DFT results

With DFT-HSE06, we obtain for sodium bismuth tantalum oxide (NaBi2TaO6) in R3 (100% unlike-species pairs, R3 ordering) a calculated bandgap of 4.39 eV.
With M05, we obtain for pyrochlore La2O7Zr2 a calculated bandgap of 6.83 eV.
With DFT-HSE06, we obtain for Ag2BeGeSTe3 in P1 (keeping the BeAg2SnTe3S lattice) a calculated bandgap of 1.36 eV.
With DFT-HSE06, we obtain for Be4Se5TeZn2 in P3m1 (biaxial ε∥ = +0.5%, (0001) plane) a calculated bandgap of 2.88 eV.
With DFT-r2SCAN, we obtain for Nb2WCo4Ag intermetallic in Pmmm (uniaxial strain ε = +1.5% along [100]) a calculated bandgap of 0.00 eV.
With DFT-PBEsol, we obtain for YScTi4Co2 intermetallic in Pm (10 GPa) a calculated bandgap of 0.00 eV.
When UNi2Al3 (P6/mmm) is measured, the band gap is 0 eV (a metal, no gap). Calculations on UNi2Al3 intermetallic in P6/mmm with DFT (LDA) (remark: not the ground state) yield a calculated bandgap of 0.00 eV.
With DFT-HSE06, we obtain for AgPSb2Se2 in I-4m2 a calculated bandgap of 0.00 eV.
Calculations on C52H46O4 in P-1 (2 GPa) with rVV10 yield a calculated bandgap of 1.70 eV.
With HISS, we obtain for MnCl2 in Cmc21 a calculated bandgap of 6.02 eV.
With PBE0-1/3, we obtain for C8H6Te2 in P21/c (2 GPa) a calculated bandgap of 3.52 eV.
Calculations on La2Ni4Sb2CN in C2/m (+1.5% uniaxial strain along [010], other dimensions held) with DFT-HSE06 yield a calculated bandgap of 0.00 eV.
With DFT-HSE06, we obtain for C6H12O6Re2S2 in P-1 (2 GPa) a calculated bandgap of 3.16 eV.
With HSE12s, we obtain for Pt5Cu7 in Cmmm (on the lattice of Ni5Cu7) a calculated bandgap of 0.00 eV.
With DFT-PBEsol, we obtain for Ge3O8Sr5 in I4mm a calculated bandgap of 1.41 eV.
Calculations on V5Rh6Ni intermetallic in Immm (uniaxial strain ε = -3% along [100]) with r2SCAN+rVV10 yield a calculated bandgap of 0.00 eV.